Calculated properties

Task: estimate the PBEsol result for ordered Zn0.5Hg0.5S (P-4m2, #115) (+1.5% uniaxial strain along [100], other dimensions held) (remark: without LO-TO splitting).
Answer: highest zone-center phonon frequency 292 cm-1

Task: estimate the PBEsol result for NiNaF3 (Pm-3m, #221) (remark: doubtful; without LO-TO splitting).
Answer: highest zone-center phonon frequency 528 cm-1

Q: What does PET-MAD-S 1.6 (machine-learned potential) give for CdGeCS (Pmm2, #25) (on the lattice of ZnGeCS) (remark: without LO-TO splitting)?
A: The highest zone-center phonon frequency is 829 cm-1.

Q: What does MACE-MPA-0 (machine-learned potential) give for Pt2AgNiSi4 (Pm, #6) (remark: without LO-TO splitting)?
A: The highest zone-center phonon frequency is 355 cm-1.

Task: estimate the PBEsol result for beta-TaRu (remark: without LO-TO splitting).
Answer: highest zone-center phonon frequency 145 cm-1

Q: What does PET-MAD-S 1.6 (machine-learned potential) give for ordered Hf0.5Ti0.5O2 (P21/c, #14) (-1% uniaxial strain along [100]) (remark: without LO-TO splitting)?
A: The highest zone-center phonon frequency is 799 cm-1.

Task: estimate the PBEsol result for AlB2 (P6/mmm, #191) (+2.25% biaxial strain in the (10-10) plane, other dimensions held) (remark: without LO-TO splitting).
Answer: highest zone-center phonon frequency 962 cm-1
In experiments on unstrained AlB2 (hexagonal AlB2-type, P6/mmm), the highest zone-centre phonon is 980 cm⁻¹ (Raman scattering).

Q: What does PBEsol give for NbWCN (Pmm2, #25) (-3% biaxial strain in the (010) plane) (remark: without LO-TO splitting)?
A: The highest zone-center phonon frequency is 719 cm-1.

Task: estimate the PBEsol result for α-CsCl (remark: without LO-TO splitting).
Answer: highest zone-center phonon frequency 94 cm-1
In the lab, CsCl (Pm-3m) shows a highest zone-centre phonon of 101 cm⁻¹ (film, far-infrared transmission).

Task: estimate the PET-OMat-S (machine-learned potential) result for CuZnS2 (P-4m2) (remark: without LO-TO splitting).
Answer: highest zone-center phonon frequency 300 cm-1

Task: estimate the PET-OMat-S (machine-learned potential) result for Al6N5As (P3m1, #156) (remark: without LO-TO splitting).
Answer: highest zone-center phonon frequency 811 cm-1

Task: estimate the MACE-MPA-0 (machine-learned potential) result for Mn3CuO4 (R-3m, #166) (remark: without LO-TO splitting).
Answer: highest zone-center phonon frequency 434 cm-1

Task: estimate the PET-MAD-S 1.6 (machine-learned potential) result for Ti4CN3 (Pm-3m) (at 10 GPa) (remark: without LO-TO splitting).
Answer: highest zone-center phonon frequency 604 cm-1

Task: estimate the PBE result for InBAsSb (Pmm2) (remark: without LO-TO splitting).
Answer: highest zone-center phonon frequency 616 cm-1

Q: What does PBE give for zinc-blende GaSb (remark: without LO-TO splitting)?
A: The highest zone-center phonon frequency is 215 cm-1.
In experiments on it, the highest zone-centre phonon is 225.6 cm⁻¹ (zinc blende, Raman scattering).

Task: estimate the PBEsol result for GeHf2N4 (P21/m, #11) (remark: without LO-TO splitting).
Answer: highest zone-center phonon frequency 870 cm-1

Q: What does PBEsol give for ordered ZnS0.5Te0.5 (P3m1, #156) (remark: without LO-TO splitting)?
A: The highest zone-center phonon frequency is 298 cm-1.

Q: What does PET-OMat-S (machine-learned potential) give for Pb3CdSeTe3 (Pmmm, #47) (-3.6% uniaxial strain along [010], other dimensions held) (remark: without LO-TO splitting)?
A: The highest zone-center phonon frequency is 119 cm-1.

Task: estimate the PET-MAD-S 1.6 (machine-learned potential) result for HfSi4C5 (Cm, #8) (remark: without LO-TO splitting).
Answer: highest zone-center phonon frequency 884 cm-1

Task: estimate the PET-MAD-S 1.6 (machine-learned potential) result for hexagonal close-packed Ir (+1% biaxial strain in the (0001) plane) (remark: without LO-TO splitting).
Answer: highest zone-center phonon frequency 203 cm-1

Task: estimate the PET-OMat-S (machine-learned potential) result for GeSn5N8 (Pm) (remark: without LO-TO splitting).
Answer: highest zone-center phonon frequency 777 cm-1

Task: estimate the SevenNet-l3i5 (machine-learned potential) result for Ba3ZrHf2O9 (P4/mmm, #123) (remark: without LO-TO splitting).
Answer: highest zone-center phonon frequency 697 cm-1

Q: What does PET-OMAD-S+D3(BJ) (machine-learned potential) give for Hf3Si3N8 (P-6, #174) (remark: without LO-TO splitting)?
A: The highest zone-center phonon frequency is 973 cm-1.

Task: estimate the r2SCAN result for TiW (Pm-3m, #221) (remark: without LO-TO splitting).
Answer: highest zone-center phonon frequency 248 cm-1

Task: estimate the SevenNet-l3i5 (machine-learned potential) result for HgZnSeTe (Pmm2, #25) (remark: without LO-TO splitting).
Answer: highest zone-center phonon frequency 175 cm-1

Q: What does MACE-MPA-0 (machine-learned potential) give for GeYSbS4 (I-4m2) (remark: without LO-TO splitting)?
A: The highest zone-center phonon frequency is 241 cm-1.

Task: estimate the PET-OMAD-S (machine-learned potential) result for ScInAlN3 (P3m1, #156) (remark: without LO-TO splitting).
Answer: highest zone-center phonon frequency 664 cm-1

Q: What does RPBE give for a sheet of GeSe (+3% biaxial strain in its plane) (remark: doubtful: it relaxed to a cell whose proportions differ from the given one's by over 8%; without LO-TO splitting)?
A: The highest zone-center phonon frequency is 238 cm-1.

Q: What does PBEsol give for CaF2 (Pnnm, #58) (remark: without LO-TO splitting)?
A: The highest zone-center phonon frequency is 429 cm-1.
Experimentally, CaF2 (fluorite, Fm-3m) has a highest zone-centre phonon of 320 cm⁻¹ (Raman spectroscopy).

Q: What does PBE give for YScGaN3 (P3m1) (remark: without LO-TO splitting)?
A: The highest zone-center phonon frequency is 599 cm-1.

Task: estimate the PBEsol result for HfGeO4 (Cmmm) (remark: without LO-TO splitting).
Answer: highest zone-center phonon frequency 800 cm-1

Task: estimate the r2SCAN result for a two-dimensional crystal of ZrPtS2Se2 (-0.75% biaxial strain in its plane) (remark: without LO-TO splitting).
Answer: highest zone-center phonon frequency 375 cm-1